- BaBr6Ni (R-3m, no. 166): PET-OMAD-S (machine-learned potential) bulk modulus K 26 GPa
- O (Cmcm, no. 63), P-1 starting geometry: rVV10 bulk modulus K 17 GPa; vs measured: O2 (solid): bulk modulus = 3.6 GPa (7 K)
- Co3W (Pm-3n, no. 223): r2SCAN meta-GGA bulk modulus K 265 GPa
- O5Pt2Y2 (P4_2/m, no. 84): PET-OMat-S (machine-learned potential) bulk modulus K 142 GPa
- FeIn2Rh4Zn (P4/mmm, no. 123): GGA-PBEsol bulk modulus K 193 GPa
- WSn2 (Fddd): GGA-PBEsol bulk modulus K 140 GPa
- Cs4RbAuO2Te (P4/mmm): SevenNet-0 (machine-learned potential) bulk modulus K 16 GPa
- BaCrO6P (P312, no. 149), fixed BaMoPO6 cell: r2SCAN meta-GGA bulk modulus K 88 GPa
- Cl5Na4Tl (Immm, no. 71): HSE06 hybrid DFT bulk modulus K 22 GPa
- AgAl5Ni2 (P2, no. 3): EAM (force field) bulk modulus K 109 GPa
- Ge4Ir8Li3Zn (I4/mmm, no. 139): GGA-PBEsol bulk modulus K 206 GPa
- AgAl4NiPtRh (Pmmm, no. 47): GGA-PBEsol bulk modulus K 169 GPa
- N8Ti3Y5 (R-3m, no. 166): PET-MAD-S 1.6 (machine-learned potential) bulk modulus K 184 GPa
- CaF6In (Fm-3m, no. 225): r2SCAN meta-GGA bulk modulus K 54 GPa
- In5PSb4 (R3m, no. 160): PET-OMat-S (machine-learned potential) bulk modulus K 40 GPa
- AlCr5Si4 (P4/mmm, no. 123): PET-OMat-S (machine-learned potential) bulk modulus K 130 GPa
- N3TiVZr (P3m1, no. 156): PET-OMat-S (machine-learned potential) bulk modulus K 245 GPa
- Cr3Pb3STe5 (Cm, no. 8): PET-OMat-S (machine-learned potential) bulk modulus K 30 GPa
- B2 CoAl (Pm-3m): GGA-PBEsol bulk modulus K 194 GPa; vs measured: bulk modulus = 162 GPa
- Fe4NbTa (P-3m1, no. 164): MACE-MPA-0 (machine-learned potential) bulk modulus K 166 GPa
- Cr2MnO6Sn (R3, no. 146): SevenNet-0 (machine-learned potential) bulk modulus K 168 GPa
- Ag2SrO2 (P-3m1): r2SCAN meta-GGA bulk modulus K 95 GPa
- Sn3Ta2Ti3Zr (Amm2, no. 38): GGA-PBEsol bulk modulus K 142 GPa
- IrCoNi2Al4 (Fmmm): PET-OMat-S (machine-learned potential) bulk modulus K 174 GPa
- AsNaO6Sc2 (R3, no. 146): GGA-PBEsol bulk modulus K 130 GPa
- Te5Zr (Cmcm, no. 63): rVV10 bulk modulus K 25 GPa
- Ge6Ni7Zr4 (Im-3m, no. 229): PET-OMat-S (machine-learned potential) bulk modulus K 154 GPa
- Nb (Fd-3m, no. 227): DFT-LDA bulk modulus K 190 GPa; vs measured: Nb (Im-3m): bulk modulus = 175.7 GPa (isothermal, diamond anvil cell XRD)
- F6SnSr (R-3m, no. 166): r2SCAN meta-GGA (remark: doubtful: the cell is unstable against strain in DFT) bulk modulus K 65 GPa
- Cd4Cu2La3 (C2/m, no. 12): GGA-PBEsol bulk modulus K 58 GPa
- Cu5Ni2 (R-3m, no. 166): PET-OMat-S (machine-learned potential) bulk modulus K 158 GPa
- InNi2 (C2/m, no. 12): MACE-MPA-0 (machine-learned potential) bulk modulus K 108 GPa